Simulation summary

formula	space group	system	theory	remark	bulk elastic modulus [GPa]	measured
AgCo4	R-3m	-	MACE-MPA-0 (machine-learned potential)	-	158	-
mercury tungstate (HgWO4)	I41/a	-	DFT (r2SCAN)	doubtful: the cell is unstable against strain in DFT	100	HgWO4 (C2/c): bulk modulus 72.7 GPa (powder, high-pressure X-ray diffraction to 16 GPa)
BiAg2LaS4	P2/m	-	MACE-MPA-0 (machine-learned potential)	-	57	-
LiMg2AlSe4	I-4	-	HSE12+SOC	-	46	-
NiCu5Co4	P2/m	-	PET-OMat-S (machine-learned potential)	-	170	-
orthorhombic perovskite magnesium titanate	Pnma	-	SG4	-	193	MgTiO3 (R-3): bulk modulus 161 GPa (single crystal, high-pressure single-crystal X-ray diffraction)
BiAgCa2Te4	P2/m	-	PET-MAD-S 1.6 (machine-learned potential)	-	42	-
SnFeAgSe4	Imma	-	DFT-PBEsol	-	71	-
GaSc2B2P4N	Imm2	-	PET-MAD-S 1.6 (machine-learned potential)	-	87	-
Cr3Si-type SnMo3	-	-	SOGGA	-	241	-
ordered In0.5Al0.5Se	R-3m	-	optB88-vdW	-	48	-
AuYSrS3	P21/m	-	DFT-PBEsol	-	58	-
ordered Hf0.5Ti0.5O2	Pm	-	HSEsol	-	260	Hf0.5Ti0.5O2 (columbite-type (alpha-PbO2), disordered cations, Pbcn): bulk modulus 147 GPa (ceramic, 300 K, high-pressure x-ray diffraction)
antiperovskite CuCo3N	-	-	hybrid DFT (HSE06)	-	197	-
Co5IrTaTi	Pmm2	-	DFT (r2SCAN)	-	265	-
RbCaSbBr6	P312	-	DFT (r2SCAN)	-	12	-
GaInY4N2	P-6m2	-	DFT (r2SCAN)	-	93	-
CdCs2F4	I4/mmm	at the lattice parameters of Cs2MnF4	MACE-MPA-0 (machine-learned potential)	-	42	-
ZnCsP	P-6m2	-	PET-MAD-S 1.6 (machine-learned potential)	-	38	-
Al4Co3Rh	P4/mmm	-	MACE-MPA-0 (machine-learned potential)	-	192	-
Hf5Ru3	P4/mmm	on the lattice of Ti5Ru3	hybrid DFT (HSE06)	-	348	-
La4Au3Ag	Pmm2	-	DFT-PBEsol	-	69	-
Rh2CoFe5	P42/mmc	-	MACE-MPA-0 (machine-learned potential)	-	202	-
Pb2TlF5	I4/mmm	-	vdW-DF3-opt2	-	32	-
rock-salt YSe	Fm-3m	-	SevenNet-l3i5 (machine-learned potential)	-	77	bulk modulus 82 GPa (powder, high-pressure energy-dispersive XRD)
NiAl2	Fm-3m	on the lattice of PdAl2	PET-OMat-S (machine-learned potential)	-	60	-
Al6TiCo	P-6m2	-	MACE-MPA-0 (machine-learned potential)	-	119	-
Sn2SiSSe5	P3m1	at the lattice parameters of Sn2GeSSe5	r2SCAN+rVV10	-	31	-
InCo6Fe5	Immm	-	MACE-MPA-0 (machine-learned potential)	-	193	-
K4Au2PBi	Amm2	-	PET-OMAD-S (machine-learned potential)	-	19	-
ZnAg2GeSe3Te	Cm	-	PET-OMat-S (machine-learned potential)	-	46	-
NiPt4Fe5	P4/mmm	-	DFT-PBEsol	-	229	-